DFT results

* MgCd3S3Te (Cm), neutral S vacancy (site 4 of 6), 32-atom cell: sX-LDA theoretical largest Eg near the Fermi energy 1.274 eV, theoretical E_gap (HOMO-LUMO) 1.274 eV
* NbNi7 (P-6m2), Au substituting for Ni (site 3 of 3), 1 in 21: HSE ΔE_sub 0.3 eV
* Rh2O3(II)-type gallium sesquioxide, (100) slab, 11.0 Å film: r²SCAN theoretical VBM–CBM gap 2.9 eV; vs experiment: bulk Ga2O3 (β, C2/m): optical gap = 4.7 eV (single crystal, (100) face, UV transmission)
* TlCdInBr6 (P312), (11-20) surface, 10.5 Å film: r²SCAN surface energy 0.2 J m-2
* CeCo2P2 (I4/mmm), neutral Co vacancy, 25-atom cell: r²SCAN (remark: doubtful) density of states within about 0.4 eV of the Fermi energy 0.788 states/eV per atom, spin polarization near EF -36.38 %, cell spin magnetic moment 5.322 Bohr magnetons, largest single-site spin moment (m_max) 1.000 Bohr magnetons
* monoclinic Ca₇CuPt₂O₁₂ (C2), bismuth at the platinum position, 1 in 4: optPBE-vdW cell spin magnetic moment 1 Bohr magnetons, largest single-site spin moment (m_max) 0.524 Bohr magnetons
* tetragonal V₃W₅ (P4/mmm): r²SCAN a-axis lattice constant 3.096 Å, lattice parameter c 12.35 Å, density 15.03 g/cm3, mean nearest-neighbour (NN) spacing 2.671 Å, minimum interatomic distance 2.667 Å
* Sc2Rh6B (Fm-3m), neutral B interstitial, 36-atom cell, from the pure elements: MS0 (remark: doubtful: it includes the strain energy of another functional's geometry) formation energy E_f 0.7 eV
* tetragonal CaNi₄Sn₆ (I4̄2m), (001) slab, 4.7 Å film: r²SCAN mean nearest-neighbour (NN) spacing 2.624 Å, vertical distance between the film's topmost and bottommost nuclei 4.023 Å, minimum interatomic distance 2.546 Å
* monoclinic HgZnS₂ (Cm), (010) slab, 7.9 Å film: HSE theoretical minimum direct band gap 2.323 eV
* rhombohedral Ba₂AuO₂I (R3̄m), (112̄0) slab, 10.8 Å film: GGA-PBEsol theoretical minimum direct band gap 1.870 eV
* monoclinic Ag₂HgSiS₃Te (Cm), (010) slab, 11.9 Å film: r²SCAN E_vac − E_VBM 5.9 eV
* rhombohedral Tl₂MnSnCl₆ (R3̄), (112̄0) slab, 7.4 Å film: PBEsol+DMFT (remark: not the ground state) largest long-lived d-shell local moment in the paramagnetic state 4.846 Bohr magnetons, largest instantaneous d-electron local moment 4.862 Bohr magnetons
* trigonal BaIrSbO₆ (P312): HSE magnetization M 0.2 Bohr magnetons per atom
* rhombohedral MgYSc₄Se₈ (R3m), chlorine at the selenium position (next to 1 Mg and 3 Sc), 1 in 16: r2SCAN+SOC (remark: doubtful: it includes the strain energy of another functional's geometry) ΔE_sub 0.4 eV
* IrCo2NiAl4 (R-3m), Zn substituting for Al (next to 6 Al, 4 Co, 3 Ir and 1 Ni), 1 in 16: PET-OMat-S (machine-learned potential) ΔE_sub 1.1 eV
* LiBaP (P63/mmc), neutral P vacancy, 24-atom cell, from the pure elements: SevenNet-0 (machine-learned potential) formation energy E_f 2.6 eV
* tetragonal KLi₂SbSe₄ (I4̄2m), (100) slab, 7.0 Å film: HSE surface energy 0.2 J m-2
* orthorhombic Ru₂AlP (Cmcm), (100) slab, 4.6 Å film: GGA-PBEsol electron work function 4.4 eV
* Lu2Te3 (R-3): optB88-vdW (remark: doubtful: it includes the strain energy of another functional's geometry) formation enthalpy -1.4 eV/atom
* cubic ScMnRh₂ (Fm3̄m), (110) slab, 4.4 Å film: HSE (remark: doubtful: it includes the strain energy of another functional's geometry) surface energy 1.9 J m-2
* orthorhombic strontium hafnium oxide (Pnma), barium at the strontium position, 1 in 8: DD-r2SCANH theoretical largest Eg near the Fermi energy 6.837 eV, theoretical E_gap (HOMO-LUMO) 6.837 eV; vs experiment: SrHfO3 (Pnma): band gap = 6.1 eV (film, spectroscopic ellipsometry)
* NaAcPo2 (R-3m), (11-20) surface, 12.0 Å film: GGA-PBEsol E_vac − E_VBM 4.1 eV
* trigonal PtCuAl (P3̄m1): r²SCAN a-axis lattice constant 4.253 Å, lattice parameter c 5.218 Å